γ-Ag2WO4 [Fd-3m], on the r2SCAN structure
functional: CAM-B3LYP
calculated smallest valence-to-conduction band separation at the same k-point: 6.48 eV
observed: band gap = 3.21 eV (powder, diffuse reflectance)